DFT results

1. BaSr3Cl8 (barium strontium chloride) in #221: DFT-PBEsol total (electronic + ionic) dielectric constant 7.9
2. HfNiSi (hafnium nickel silicide) in #216: DFT-PBEsol (remark: doubtful) total (electronic + ionic) dielectric constant 24.2
3. CaZnSe2 in P3m1: DFT-PBEsol total (electronic + ionic) dielectric constant 9.4
4. C2 Si1 Ti1 in #156: DFT-PBEsol (remark: doubtful) total (electronic + ionic) dielectric constant 23.3
5. B1 MgS: DFT (LDA) total (electronic + ionic) dielectric constant 14.3 [lab value: static permittivity = 11 (rock salt)]
6. LiI in P63mc: DFT-PBEsol total (electronic + ionic) dielectric constant 5.0 [lab value: LiI (Fm-3m): static permittivity = 16.85]
7. calcite-type ZnCO3: DFT-PBEsol total (electronic + ionic) dielectric constant 10.0 [lab value: static permittivity = 9.58 (powder, coaxial line at 900 MHz)]
8. InBN2 in P-4m2: DFT (LDA) (remark: doubtful) total (electronic + ionic) dielectric constant 16.5
9. Mg3CdTe4 (magnesium cadmium telluride) in #8: DFT-PBEsol total (electronic + ionic) dielectric constant 8.6
10. K2PdC2 (potassium palladium carbide) in #164: DFT-PBEsol total (electronic + ionic) dielectric constant 11.3
11. zincblende BeTe, under biaxial strain of +2.25% in the (001) plane, other dimensions fixed: DFT-PBEsol total (electronic + ionic) dielectric constant 8.7
12. B2 CsCl, under 6 GPa: DFT-PBEsol total (electronic + ionic) dielectric constant 5.9 [lab value: CsCl (Pm-3m) at ambient pressure: static permittivity = 7.2 (table mostly at 300 K)]